Calculations on ScSi2NbO8 (I-4) with vdW-DF-C09 (remark: doubtful: it includes the strain energy of another functional's geometry) yield a ΔE_f of -3.1 eV per atom.

Calculations on SrPdCu4 (P-6m2) with r2SCAN yield a lowest optical-branch frequency at the BZ center (negative for an imaginary mode) of 78.18 cm^-1.

Calculations on zirconium disulfide (R-3m) (+3% (0001) biaxial strain) with evGW0@r²SCAN yield a computed bandgap of 2.0 eV. When unstrained ZrS2 (P-3m1) is measured, the band gap is 1.7 eV.

With HSE06, we obtain for RbMgInBr6 (P312) an elastic modulus C33 of 13.72 GPa, an elastic modulus C44 of 5.12 GPa, a Hill-averaged Poisson ratio of 0.304, a polycrystalline longitudinal sound velocity of 2.488 km/s, a polycrystalline transverse sound velocity of 1.321 km/s and an elastic Debye temperature θ_D of 132.7 K.

Calculations on Ge4S2SeTe (Cm) (at 0.5 GPa) with r2SCAN yield a volume of 23 Å³/atom.

Calculations on CoPt3 (C2/m) (+3.6% biaxial strain in the (001) plane) with MEAM (force field) yield a strain-induced change in total energy of 34.42 meV/atom and an average of the two in-plane principal stresses (tension taken as positive) of 10.95 GPa.

With r²SCAN+D3(BJ), we obtain for In3N2 (C2/m) a volume of 15 Å³/atom.

With r²SCAN+D3(BJ)-ATM, we obtain for YSn (Cmcm) a volume of 27 Å³/atom.

With r2SCAN, we obtain for Fr2AsOCl4F (I4mm) (remark: without LO-TO splitting) a highest optical phonon frequency at Γ of 851 cm^-1.

With PET-OMAD-S (machine-learned potential), we obtain for Hf5TiS6 (P-62m) (-1% (0001) biaxial strain) a strain-induced change in total energy of 2.610 meV/atom and an average of the two in-plane principal stresses (tension taken as positive) of -2.694 GPa.

With MACE-MPA-0+D3(BJ) (machine-learned potential), we obtain for Al2Se2S (Cm) (keeping the Ga2Se2S lattice) a lowest optical-branch frequency at the BZ center (negative for an imaginary mode) of 47.28 cm^-1.

With rVV10, we obtain for tin selenide (I4/mmm) (at 2 GPa) a volume of 28 Å³/atom. Experimentally, SnSe (Fm-3m) at ambient pressure has a volume of 27.27 Å³/atom (diffraction).

Calculations on Ca3AlO4F (I4/mcm) (keeping the Sr3AlO4F lattice) with r2SCAN yield a lowest optical-branch frequency at the BZ center (negative for an imaginary mode) of -132.1 cm^-1, a direction-averaged optical dielectric constant of 3.183, a mean long-wavelength refractive index of 1.784 and an extraordinary minus ordinary refractive index of -0.015.

Calculations on AgFeSb (P4/nmm) with HSE06 yield a N(E) within ~0.2 eV of E_F of 0.240 states/eV per atom, a near-E_F spin polarization of 15.58 % and a highest spin magnetic moment among all atomic sites of 3.130 μB.

With HSEsol, we obtain for Y2ScPt6Pd3 (C2/m) a N(E) within ~0.4 eV of E_F of 0.492 states/eV per atom and a mixing enthalpy with respect to P4/mmm YPt2Pd and P4/mmm ScPt2Pd of 9.735 meV/atom.

Calculations on CdHg6Te7 (R3m) with BEEF-vdW (remark: without LO-TO splitting) yield a highest optical phonon frequency at Γ of 135 cm^-1.

Calculations on CsAgLi2Sn2S4 (Cm) with r2SCAN yield an elastic Debye temperature θ_D of 133.7 K.

Calculations on MgTi2C (P63/mmc) with r²SCAN-L yield a volume of 15 Å³/atom.

With PBEsol, we obtain for Ca2Sc2O5 (P4/mmm) (remark: doubtful) a m_h* (harmonic average over directions) of 1.120 m_0.

With PBEsol, we obtain for KRb2TeF (P4/mmm) a conduction-band effective mass of 0.25 m_0.

Calculations on BaCa2O3 (Immm) with AFQMC yield a cohesive energy of the solid of 5.280 eV per atom.

Calculations on Ga7P2As3Sb2 (R3m) with r2SCAN yield a ΔE_f of -0.4 eV per atom.

With rMS-RPBEl, we obtain for Ba2IrO4 (I4/mmm) ([100]–[001] shear strain: +3.6%) a N(E) within ~0.2 eV of E_F of 0.550 states/eV per atom, a strain-induced change in total energy of 2.590 meV/atom and a tangential stress of 1.510 GPa.

With OFR2, we obtain for potassium sulfide (P42/mnm) a computed bandgap of 1.6 eV.

Calculations on Cd2BaP2 (I4/mmm) with SCAN+rVV10 yield a ΔE_f of -0.6 eV per atom.

Calculations on Cd2Zn2S3Te (R3m) with SevenNet-l3i5 (machine-learned potential) yield a volume of 25 Å³/atom.

With HISS, we obtain for manganese aluminum (Pm-3m) a volume of 15 Å³/atom.

With PET-MAD-S 1.6 (machine-learned potential), we obtain for TiMo5AlAg (Pmm2) a volume of 15 Å³/atom.

With HSE06, we obtain for Rb2KAu3Bi2 (R-3m) (at 2 GPa) a volume of 32 Å³/atom.

With r²SCAN+D3(BJ), we obtain for LaNbS4 (P2/c) a direction-averaged optical dielectric constant of 8.958 and a mean long-wavelength refractive index of 2.993.

With PBEsol, we obtain for Hg3Se2Te (P3m1) (keeping the Cd3Se2Te lattice) (remark: without LO-TO splitting) a highest optical phonon frequency at Γ of 177 cm^-1.

Calculations on BaPtAs2 (Cmcm) with SevenNet-l3i5 (machine-learned potential) yield a ΔE_f of -0.9 eV per atom.